* Sb<sub>2</sub>S<sub>2</sub>Se [C2/m]: HSEsol theoretical widest DOS gap near the Fermi level E<sub>F</sub> 1.243 eV, theoretical energy gap between occupied and unoccupied states 1.243 eV [lab value: Sb2S2Se (alloy, Pnma): band gap 1.42 eV (film, optical transmission)]
* Y2NCl3 [Pbcn], O substituting for Cl (3-fold site), 1 in 12: DFT-PBEsol theoretical widest DOS gap near the Fermi level E<sub>F</sub> 3.167 eV, theoretical energy gap between occupied and unoccupied states 0.000 eV
* AgAlO2 [Pna21], Rh substituting for Ag, 1 in 8: DFT-r2SCAN theoretical widest DOS gap near the Fermi level E<sub>F</sub> 0.205 eV, theoretical energy gap between occupied and unoccupied states 0.036 eV [lab value: undoped AgAlO2 (orthorhombic β, Pna21): band gap 2.95 eV]
* rhombohedral KNbO3 [R3m]: DD-RSH-CAM theoretical widest DOS gap near the Fermi level E<sub>F</sub> 4.499 eV, theoretical energy gap between occupied and unoccupied states 4.499 eV
* antifluorite Mg<sub>2</sub>C, tin on the magnesium site (Sn<sub>Mg</sub>), 1 in 32: DSH theoretical widest DOS gap near the Fermi level E<sub>F</sub> 1.203 eV, theoretical energy gap between occupied and unoccupied states 0.000 eV
* ordered Ga<sub>0.5</sub>Al<sub>0.5</sub>BP<sub>2</sub> [Cm]: DFT-HSE06 theoretical widest DOS gap near the Fermi level E<sub>F</sub> 1.350 eV, theoretical energy gap between occupied and unoccupied states 1.350 eV
* ordered Mg<sub>0.125</sub>Zn<sub>0.875</sub>S [P3m1]: DFT-HSE06 theoretical widest DOS gap near the Fermi level E<sub>F</sub> 3.557 eV, theoretical energy gap between occupied and unoccupied states 3.557 eV
* ordered Cd<sub>1.5</sub>Zn<sub>0.5</sub>SnO<sub>4</sub> [Pm]: DFT-HSE06 theoretical widest DOS gap near the Fermi level E<sub>F</sub> 2.236 eV, theoretical energy gap between occupied and unoccupied states 2.236 eV
* Tl2Au4S3 [Pmmn], neutral H interstitial, 36-atom cell: DFT-HSE06 theoretical widest DOS gap near the Fermi level E<sub>F</sub> 1.676 eV, theoretical energy gap between occupied and unoccupied states 0.000 eV [lab value: undoped Tl2Au4S3 (phase not stated): band gap 1.63 eV (direct)]
* SrH<sub>4</sub>O<sub>2</sub>Cl<sub>2</sub> [C2/c], sulfur on the chlorine site (S<sub>Cl</sub>), 1 in 8: DFT-r2SCAN theoretical widest DOS gap near the Fermi level E<sub>F</sub> 3.783 eV, theoretical energy gap between occupied and unoccupied states 1.161 eV
* Cs<sub>2</sub>BiCl<sub>5</sub> [I4mm], neutral cesium interstitial (Cs<sub>i</sub>), 32-atom cell: PBEsol+D3 theoretical widest DOS gap near the Fermi level E<sub>F</sub> 2.426 eV, theoretical energy gap between occupied and unoccupied states 0.625 eV
* 4H-ZnS, scandium on the zinc site (Sc<sub>Zn</sub>) (site 2 of 2), 1 in 16: DFT-PBEsol (remark: doubtful: the moment doesn't fit the electron count, so bands are partly filled on this k-mesh) theoretical widest DOS gap near the Fermi level E<sub>F</sub> 2.132 eV, theoretical energy gap between occupied and unoccupied states 0.000 eV [lab value: undoped ZnS (4H, P63mc): band gap 3.85 eV]
* CaAl<sub>2</sub>O<sub>4</sub> [P2<sub>1</sub>/m], lead on the aluminum site (Pb<sub>Al</sub>) (site 1 of 2), 1 in 8: DFT-HSE06 theoretical widest DOS gap near the Fermi level E<sub>F</sub> 2.068 eV, theoretical energy gap between occupied and unoccupied states 1.099 eV, total spin moment per cell 1 Bohr magnetons, maximum local spin moment 0.214 Bohr magnetons
* K<sub>2</sub>AcLaS<sub>4</sub> [P2/m]: optPBE-vdW theoretical widest DOS gap near the Fermi level E<sub>F</sub> 2.771 eV, theoretical energy gap between occupied and unoccupied states 2.771 eV
* Cs<sub>2</sub>KCuF<sub>6</sub> [Fm-3m]: DFT-HSE06 theoretical widest DOS gap near the Fermi level E<sub>F</sub> 4.317 eV, theoretical energy gap between occupied and unoccupied states 4.186 eV, maximum local spin moment 1.302 Bohr magnetons
* BaCoP<sub>2</sub>O<sub>7</sub> [P-1], nitrogen on the oxygen site (N<sub>O</sub>) (site 2 of 7), 3.57% N: DFT-PBEsol (remark: doubtful) theoretical widest DOS gap near the Fermi level E<sub>F</sub> 0.265 eV
* ordered Ga<sub>0.25</sub>Al<sub>0.75</sub>P [Pmm2], tin on the aluminum site (Sn<sub>Al</sub>) (site 1 of 2), 1 in 12: vdW-DF-C09 theoretical widest DOS gap near the Fermi level E<sub>F</sub> 1.463 eV, theoretical energy gap between occupied and unoccupied states 0.000 eV
* ordered Hg<sub>0.5</sub>Zn<sub>0.5</sub>Se<sub>0.5</sub>Te<sub>0.5</sub> [P-4m2], gold on the zinc site (Au<sub>Zn</sub>) (next to 4 Se), 1 in 8: HISS theoretical widest DOS gap near the Fermi level E<sub>F</sub> 0.520 eV, theoretical energy gap between occupied and unoccupied states 0.000 eV, total spin moment per cell 1 Bohr magnetons, maximum local spin moment 0.237 Bohr magnetons
* BaMgF<sub>4</sub> [Cmc2<sub>1</sub>], chlorine on the fluorine site (Cl<sub>F</sub>) (site 3 of 4), 12.5% Cl: N12-SX theoretical widest DOS gap near the Fermi level E<sub>F</sub> 7.473 eV, theoretical energy gap between occupied and unoccupied states 7.473 eV [lab value: undoped BaMgF4 (Cmc21): optical gap 9.5 eV (absorption onset from transmission and excitation spectra)]
* As2S5 [C2/c], Se substituting for S (site 2 of 3), 10% Se: HSE06+D3(BJ) theoretical widest DOS gap near the Fermi level E<sub>F</sub> 1.934 eV, theoretical energy gap between occupied and unoccupied states 1.934 eV [lab value: undoped As2S5 (amorphous): optical gap 2.2 eV (optical absorption edge)]
* Cu<sub>2</sub>ZnSiSTe<sub>3</sub> [Cm], cadmium on the zinc site (Cd<sub>Zn</sub>), 1 in 4: DFT-HSE06 theoretical widest DOS gap near the Fermi level E<sub>F</sub> 1.210 eV, theoretical energy gap between occupied and unoccupied states 1.210 eV
* Rb<sub>2</sub>AsH [Cmcm]: DFT-HSE06 theoretical widest DOS gap near the Fermi level E<sub>F</sub> 1.626 eV, theoretical energy gap between occupied and unoccupied states 1.626 eV
* InSb<sub>3</sub>S<sub>2</sub>Te<sub>4</sub> [P1]: HSE06+D3(BJ) theoretical widest DOS gap near the Fermi level E<sub>F</sub> 0.458 eV, theoretical energy gap between occupied and unoccupied states 0.458 eV
* BeAg2SnS4 [I-42m], Bi substituting for Sn, 1 in 4: DFT-HSE06 theoretical widest DOS gap near the Fermi level E<sub>F</sub> 0.322 eV, theoretical energy gap between occupied and unoccupied states 0.000 eV